[LDA] Mo2SeTe3 (P21/m), sheet, 2 layers: cleavage energy Ecl = 0.3 J/m²
[LDA] Sb2Te3, sheet: calculated energy gap = 0.7 eV
[GGA-PBEsol] Fe₂PtPd (Pmmm, orthorhombic): speed of sound (longitudinal, polycrystalline) = 5.174 km/s, vt (polycrystal) = 2.779 km/s, Debye temperature derived from elastic moduli = 389.6 K
[LDA] alpha-GeSe, isolated sheet, 2 ML: IP = 4.8 eV; vs experiment: GeSe (orthorhombic (GeS-type, Pnma)): ionisation energy 5.47 eV (photoemission)
[HSE06] BiAsSb₂Se₃Te₃ (Pm, monoclinic) (remark: doubtful: it includes the strain energy of another functional's geometry): excess enthalpy over a mechanical mixture of Cm Bi₂Sb₂Se₃Te₃ and Cm As₂Sb₂Se₃Te₃ = -0.531 meV atom⁻¹
[PBE+D3(BJ)] Pt₃TeSe₅ (P3m1, trigonal), neutral Se-on-Te antisite defect (Se_Te), 36-atom supercell, elemental reference states: ΔEf = -0.1 eV
[PW91] Ti₃MnO₈ (P6₃mc, hexagonal): largest on-site spin moment = 2.733 μB
[GGA-PBEsol] CsCNS (100) (Pnma, orthorhombic), 11.9 Å thick film: electron affinity χ = 1.3 eV
[MACE-MPA-0 (machine-learned potential)] TaSe₂ (P6₃/mmc, hexagonal), Bi replacing Ta (Bi_Ta), 1/8 substitution (remark: doubtful: it includes the strain energy of another functional's geometry): substitutional energy = 3.2 eV
[GGA-PBE] CaWO4 (I41/a): calculated max. energy gap near EF = 4.112 eV, calculated HOMO-LUMO gap = 4.112 eV
[GGA-PBEsol] TiNiGe₂ (010) (Pmn2₁, orthorhombic), 11.5 Å thick film: electronic DOS in a window of about ±0.2 eV centered on the Fermi energy = 0.543 states/eV per atom
[PET-MAD-S 1.6 (machine-learned potential)] SiC (112̄0) (P3m1, trigonal), 4.6 Å thick film: surface energy γ = 2.8 J/m²; vs experiment: SiC (phase not stated): mean surface energy 2.8 J/m² (ceramic)